Simulation summary

AgCu2In in F-43m (at 2 GPa) was studied in WC, where its cell volume per atom equals 15.1 A^3/atom. Within DFT (PBEsol), FeGa₃ in P4₂/mnm is found to have a cell volume per atom of 15.4 A^3/atom. Experimentally, it has a volume of 16.12 Å³/atom (diffraction). Zr₃TiS₈ in Pmm2 was studied in PBE+U, where its cell volume per atom equals 20.3 A^3/atom. Within r2SCAN meta-GGA, δ-HfN ((001) biaxial strain, ε = +2.25%) is found to have a cell volume per atom of 11.9 A^3/atom. In experiments on unstrained HfN (Fm-3m), the volume is 11.53 Å³/atom (diffraction). Within MACE-MPA-0 (machine-learned potential), IrPdGe in P4/nmm is found to have a cell volume per atom of 16.1 A^3/atom. B2 ZrRu in Pm3̄m (at 6 GPa) was studied in MACE-MPA-0 (machine-learned potential), where its cell volume per atom equals 17.1 A^3/atom. In the lab, ZrRu (Pm-3m) at ambient pressure shows a volume of 17.16 Å³/atom (diffraction). Within vdW-DF, SnWO₅ in I4mm is found to have a cell volume per atom of 19.7 A^3/atom. Within DFT (PBEsol), Ga₃AlSb₂As₂ in Cm is found to have a cell volume per atom of 25.6 A^3/atom.